TiNaCs2Cl6 (space group Fm-3m, no. 225), at p = 6 GPa
functional: SOGGA11
remark: doubtful: the average over energy may be far from the value at the Fermi level itself, and can even change the other way
density of electronic states g(E) within roughly 0.2 eV on either side of the Fermi level: 0.800 states/eV per atom

V2Ti2Si2C (space group Cm, no. 8)
functional: SCAN
density of electronic states g(E) within roughly 0.2 eV on either side of the Fermi level: 0.593 states/eV per atom

CoAl2 (space group Fm-3m)
functional: r2SCAN
density of electronic states g(E) within roughly 0.2 eV on either side of the Fermi level: 0.604 states/eV per atom
mean carrier speed at the Fermi energy: 5.881 10⁵ m/s
modulus of rigidity (Hill average): 55.31 GPa
Hill-averaged Young's modulus: 144.9 GPa
C11: 207.8 GPa
C12: 86.32 GPa

Au5Zr3 (space group P4/mmm, no. 123)
functional: MS2
density of electronic states g(E) within roughly 0.2 eV on either side of the Fermi level: 0.619 states/eV per atom

Ge2SnTe4 (space group C2/m, no. 12), (001) in-plane biaxial strain of -2.4%, no out-of-plane cell relaxation
functional: PBEsol
density of electronic states g(E) within roughly 0.2 eV on either side of the Fermi level: 0.342 states/eV per atom
E_strained − E_unstrained: 10.55 meV atom⁻¹
mean in-plane stress σ∥ (positive = tensile): -2.503 GPa

CrMo2W2N5 (space group P3m1, no. 156), ε_[0001] = +0.75%, uniaxial
functional: TPSS
density of electronic states g(E) within roughly 0.2 eV on either side of the Fermi level: 0.677 states/eV per atom

SnCu3 (space group P63/mmc, no. 194)
functional: LDA
remark: doubtful
density of electronic states g(E) within roughly 0.2 eV on either side of the Fermi level: 0.278 states/eV per atom

rock-salt erbium phosphide, (110) in-plane biaxial strain of +3.6%
functional: WC
remark: not the ground state; doubtful: the run may have ended in a false, metastable or unconverged electronic or spin state
density of electronic states g(E) within roughly 0.2 eV on either side of the Fermi level: 8.492 states/eV per atom
mean carrier speed at the Fermi energy: 0.352 10⁵ m/s
spin polarization around the Fermi energy: -96.05 %
largest single-site spin moment (m_max): 2.660 μ_B
lab value: unstrained ErP (Fm-3m): ordered moment 5.7 μB (for Er, at a low temperature, by neutron diffraction)

CaAs (space group P63/mmc, no. 194), optimized from the NiAs prototype
functional: LDA
density of electronic states g(E) within roughly 0.2 eV on either side of the Fermi level: 0.682 states/eV per atom
mean carrier speed at the Fermi energy: 5.072 10⁵ m/s
total energy with respect to the P-62m structure: 296.7 meV atom⁻¹

Lu2SiSe (space group R-3m)
functional: HISS
density of electronic states g(E) within roughly 0.2 eV on either side of the Fermi level: 0.103 states/eV per atom
modulus of rigidity (Hill average): 52.19 GPa
Hill-averaged Young's modulus: 126.0 GPa
C11: 135.0 GPa
C12: 36.68 GPa
C13: 41.32 GPa

ordered Ta0.75Nb0.25 (space group Cmcm, no. 63), +1.12% [001]/[100] shear strain
functional: PBEsol
density of electronic states g(E) within roughly 0.2 eV on either side of the Fermi level: 1.327 states/eV per atom
E_strained − E_unstrained: 0.452 meV atom⁻¹
τ: 0.729 GPa

CaLaFe4Ge4 (space group P4/mmm), on the lattice of CaLaRu4Ge4
functional: HSEsol
density of electronic states g(E) within roughly 0.2 eV on either side of the Fermi level: 0.353 states/eV per atom